Simulation summary

orthorhombic La2NiPdZn (Imm2)
functional: DFT (r2SCAN)
distance from Pd to its farthest first-shell neighbor: 3.117 Å

trigonal Ti6O (P-31m), (11-20) plane strained biaxially by -3.6%
functional: TM
density of electronic states g(E) within roughly 0.2 eV on either side of the Fermi level: 0.789 states/eV per atom

orthorhombic CdZnSe2 (Pna2_1), at the lattice parameters of CdZnS2
functional: hybrid DFT (HSE06)
avg. NN distance r_NN: 2.403 Å
average Se-site bond length (4 nearest neighbors): 2.451 Å

orthorhombic PTeF3 (Pmn2_1), at 8 GPa
functional: PET-MAD-S 1.6+D3(BJ) (machine-learned potential)
cell volume per atom: 15.5 Å³ per atom

tetragonal Ge3ZrO8 (P-42m)
functional: DFT-PBEsol
calculated minimum direct energy gap: 1.793 eV

orthorhombic Pd5Ni7 (Cmmm)
functional: MACE-MPA-0 (machine-learned potential)
softest optical mode frequency at q = 0 (negative if unstable): 76.63 cm^-1

L12 TiNi3
functional: MEAM (force field)
cell volume per atom: 12.0 Å³ per atom
lab value: TiNi3 (P63/mmc): volume 11.67 Å³/atom (diffraction)

Ta4Hf5 (P-3m1)
functional: DFT (r2SCAN)
E_form: 0.17 eV atom⁻¹